Computed values

We ran DFT-HSE06 on MnZnF<sub>4</sub> (P-1) (remark: not the ground state) and found that its G<sub>Hill</sub> is 30.72 GPa, its modulus of elasticity (Hill average) is 82.83 GPa, its largest atomic spin magnetic moment is 4.453 μ_B, its Poisson's ratio from the Hill-averaged bulk and shear moduli is 0.348, its longitudinal sound velocity v<sub>l</sub> (polycrystalline) is 5.467 km s⁻¹ and its transverse acoustic velocity v<sub>T</sub> in polycrystalline form is 2.639 km s⁻¹.
We ran DFT-HSE06 on Gd2Li2In (P4/mbm) and found that its cell volume per atom is 24.5 Å³/atom.
When IrRuNi<sub>4</sub>Al<sub>6</sub> (I4mm) is calculated with optB88-vdW, the cell volume per atom is 12.7 Å³/atom.
When Pb<sub>2</sub>MnNSb (P4/mmm) is calculated with PET-OMat-S (machine-learned potential) (remark: not the ground state), the cell volume per atom is 23.5 Å³/atom.
When ScAuSnS<sub>4</sub> (Imma) is calculated with r²SCAN+D3(BJ)-ATM, the cell volume per atom is 21.7 Å³/atom.
We ran vdW-DF-cx on Ir<sub>7</sub>Sn (Fm-3m) and found that its average DOS within approximately ±0.2 eV of the Fermi level is 0.798 states/eV per atom.
When ZrLiGe (I4/mmm) is calculated with PET-OMat-S (machine-learned potential), the cell volume per atom is 18.0 Å³/atom.
We ran DFT-r2SCAN on ZnS (P3m1) ((11-20) biaxial strain, ε = -2.4%) and found that its cell volume per atom is 19.0 Å³/atom. When unstrained ZnS (4-layer polytype, P63mc) is measured, the volume is 19.81 Å³/atom (diffraction).
When PbSn<sub>2</sub>CdTe<sub>4</sub> (Pmm2) is calculated with PET-OMAD-S (machine-learned potential), the cell volume per atom is 30.6 Å³/atom.
We ran optB88-vdW on Hf<sub>3</sub>S<sub>5</sub>Te (P3m1) and found that its calculated E<sub>g</sub> is 0.00 eV.
When MnFeCo<sub>3</sub>Pd<sub>3</sub> (P4mm) is calculated with optB88-vdW, the average DOS within approximately ±0.2 eV of the Fermi level is 0.981 states/eV per atom, the spin polarisation near the Fermi level is -35.53 % and the largest atomic spin magnetic moment is 3.203 μ_B.
We ran DFT-PBEsol on Zr<sub>2</sub>N<sub>2</sub>Te (Immm) ((001) biaxial strain, ε = +2%) and found that its median photon energy hν for optical transitions is 3.549 eV, its E(ε) − E(0) is 10.97 meV per atom and its mean in-plane normal stress in the tension-positive convention is 4.582 GPa.